Computed values

Formula, Symmetry, Functional, Volume [Å³/atom], experiment
orthorhombic cesium zinc oxide (Cs2ZnO2), "Ibam, no. 72", DFT-r2SCAN, 22.7, -
Y2ScPd, Pnma, DFT-PBE, 25.9, -
NaCl-type neptunium monoantimonide, -, DFT-r2SCAN, 32.1, volume 30.58 Å³/atom (diffraction)
Ir2AlSi3, Pn-3m, DFT-r2SCAN, 15.5, -
Al2SiO5, Pnnm, DFT-r2SCAN, 10.7, "volume 10.71 Å³/atom (295 K, diffraction)"
ScZrOs2, Fm-3m, DFT-r2SCAN, 16.9, -
ZrWRu2P2, P21/m, DFT-r2SCAN, 14.3, -
hexagonal rhenium iridium boride (Re2Ir2B5), "P6_3/mmc, no. 194", DFT-r2SCAN, 10.1, -
trigonal intermetallic Mg2Rh2PdSn4, "P3m1, no. 156", DFT-r2SCAN, 20.7, -
monoclinic barium cobalt manganese oxide (Ba2CoMnO6), "C2/m, no. 12", r2SCAN+U, 13.5, -
monoclinic zinc aluminum telluride, "Pc, no. 7", DFT-r2SCAN, 31.2, -
hexagonal potassium lead bismuth fluoride (KPbBiF6), "P-6, no. 174", r2SCANh, 14.9, -